Formula	Symmetry	Case	Method	Remark	Result	experiment
MgZnO2	Cm	+1.6% biaxial strain in the (001) plane	PET-OMat-S (machine-learned potential)	-	average volume per atom 13 A^3/atom	-
Rb2CuAuCl2Br4	I4/mmm	at 1.5 GPa	evGW0@PBEsol	doubtful	computed Eg 0.8 eV	-
Sr	Im-3m	-	PET-OMAD-S (machine-learned potential)	-	average volume per atom 51 A^3/atom	Sr (Fm-3m): volume 56.32 Å³/atom (diffraction)
HfZrVSe6	R3	on the lattice of HfZrVS6	optB88-vdW	-	net spin moment 0.1 μB per atom	-
SrInAs	P-6m2	-	PET-OMAD-S (machine-learned potential)	-	softest optical mode frequency at q = 0 (negative if unstable) -35.55 cm-1	-
Ba3RhC3N3	P63/m	at 2 GPa	PBEsol	-	orientationally averaged effective hole mass (harmonic average) 1.185 m0	-
C2H8FN4O4P	Cc	-1.6% uniaxial strain along [001]	HSE06+D3	-	computed Eg 6.7 eV	-
PbCdSn4S6	P2/m	at 2 GPa	PBEsol	-	average volume per atom 23 A^3/atom	-
Sr3NiSb2O9	P-3m1	-	PET-OMat-S (machine-learned potential)	-	average volume per atom 13 A^3/atom	-
NaMgSb	P4/nmm	+2% uniaxial strain along [110], other dimensions held	PBEsol	doubtful	average electronic part of the relative permittivity 9.481; direction-averaged n(0) 3.079	-
Mg2Fe3Ga	R-3m	-	PBEsol	-	net spin moment 1.0 μB per atom	-
Cu2ZnGeTe4	I-42m	-	PET-OMat-S (machine-learned potential)	-	average volume per atom 28 A^3/atom	-